First-principles data

NaYO2 (P63/mmc)
functional: hybrid DFT (HSE06)
magnetization M: 0.00 μB/atom

cubic perovskite NaSbO3
functional: hybrid DFT (HSE06)
atomic volume: 11.8 Å^3/atom
experiment: NaSbO3 (R-3): volume 12.92 Å³/atom (diffraction)

Ba2IrTaO6 (Fm-3m)
functional: r2SCAN, of the electrons alone, at long wavelengths
birefringence Δn: 0.000
refractive index (RI): 2.451

NaCu2O3 (Cmmm)
functional: r2SCAN, for the best-conducting or the mean polarisation
remark: above a zero of ε1 at 2.12 eV that is too damped to count
first plasmon energy Ep (best-conducting or mean polarisation): 5.10 eV

RbPd2Se3 (R-3m)
functional: r2SCAN with spin-orbit coupling
spin splitting at the top of the valence band with the r2SCAN meta-GGA: 0.000 meV
valence-band-edge Rashba constant calculated with r²SCAN: 0.00 eV Å
spin splitting at the bottom of the conduction band with the r2SCAN meta-GGA: 0.000 meV
αR (CBM, r2SCAN): 0.00 eV Å
valley splitting energy at the top of the valence band with the r2SCAN meta-GGA: 0.000 meV

YCuW2O8 (P2/c)
functional: a calculation of effective masses (r2SCAN on HSE06's structure, without spin-orbit coupling)
absolute VBM offset between spin channels: 0.00 eV

LiCu3Zn2 (P-3m1)
functional: DFT (r2SCAN)
ρ_calc: 7.41 g cm⁻³
energy above the convex hull of competing phases: 25 meV per atom
atomisation energy per atom: 2.79 eV atom⁻¹
electronic density of states at the Fermi level N(EF): 0.27 per eV per atom

Y3Rh2Ge3 (Cmcm)
functional: DFT-PBEsol
formation enthalpy: -1.01 eV atom⁻¹

W2Se3S (P-6m2)
functional: r2SCAN+D4
remark: or more
mh* along the heaviest direction: 50 m_e

Sn3Mo4Te8Cl6 (P312)
functional: r2SCAN+rVV10
computed EP at the smallest direct gap: 1.41 eV

ErTl3 (Pm-3m)
functional: DFT (r2SCAN)
formation enthalpy: -0.25 eV atom⁻¹

LiGe (P-6m2)
functional: DFT (r2SCAN)
formation enthalpy: -0.13 eV atom⁻¹

ZrOsP (Pnma)
functional: DFT (r2SCAN)
computed band gap: 0.00 eV
experiment: ZrOsP (C22 (Fe2P type), P-62m): band gap 0 eV (a metal, no gap)

ScZn2 (Imma)
functional: DFT (r2SCAN)
formation enthalpy: -0.41 eV atom⁻¹

NaTaO3 (Imma)
functional: r2SCAN+rVV10
ρ_calc: 7.16 g cm⁻³
atomisation energy per atom: 6.54 eV atom⁻¹
experiment: NaTaO3 (perovskite type, Pnma): density 7.119 g/cm³ (X-ray cell volume)

hexagonal ZnIn2S4 (P63mc)
functional: r2SCAN+rVV10
electron band mass: 0.18 m_e

AgZr2N2I2 (R-3m)
functional: r2SCAN+rVV10
magnetization M: 0.00 μB/atom

NaTlBa2Te4 (I-42m)
functional: derived from perturbation theory for the dielectric response (r2SCAN)
maximum principal refractive index n_max: 2.91
average transverse effective charge of thallium: 2.97 e

VO2(ClO2) (P21)
functional: r2SCAN+rVV10
ρ_calc: 3.16 g cm⁻³
energy above the convex hull of competing phases: 200 meV per atom
atomisation energy per atom: 4.25 eV atom⁻¹

KOCN (Ima2), gap: HSE06, wavelength: 589, thickness: 500
functional: an independent-particle absorption spectrum (r2SCAN, shifted to HSE06's gap)
computed energy of the absorption threshold above the fundamental gap: 0.79 eV
real refractive index (589 nm): 1.60
birefringence Δn at 589 nm: 0.209

ZrTaN2 (P63/mmc)
functional: DFT (r2SCAN)
width of the transparency window above the lowest plasmon: 0.00 eV
width of the energy window where the principal components of Re ε differ in sign: 0.00 eV
C*: 11
lightness index L*: 84
CIELAB red–green component: -3
yellowness (b*): 10

BaPbSn2 (P4/mmm)
functional: DFT (r2SCAN)
width of the energy window where the principal components of Re ε differ in sign: 0.00 eV
C*: 1
lightness index L*: 91
CIELAB red–green component: 1
yellowness (b*): 1
minimum plasma energy over polarizations: 3.90 eV

CsBr2Cl (Pnma)
functional: r2SCAN+rVV10 with independent particles and HSE06's gap, at long wavelengths
IPA birefringence Δn(0) in the static limit: 0.581
independent-particle refractive index in the long-wavelength limit: 1.97

Ca2La2N3 (R-3m)
functional: DFT (r2SCAN)
formation enthalpy: -1.24 eV atom⁻¹